Calculated properties

PBEsol predicts that Rb₂NaBeF₆ [Fm3̄m] (remark: without LO-TO splitting) has a maximum zone-center phonon frequency (no LO-TO splitting) of 429 cm-1. r2SCAN+D3(BJ) gives rhombohedral Bi₂Te₃ (remark: without LO-TO splitting) a maximum zone-center phonon frequency (no LO-TO splitting) of 146 cm-1. As measured, it has a highest zone-centre phonon of 137.6 cm⁻¹ (4 K, Raman scattering). PBEsol+D3 gives AuInI₄ [I4̄] (remark: without LO-TO splitting) a maximum zone-center phonon frequency (no LO-TO splitting) of 182 cm-1. HSE06 predicts that Bi2O2Te [I4/mmm] (remark: without LO-TO splitting) has a maximum zone-center phonon frequency (no LO-TO splitting) of 399 cm-1.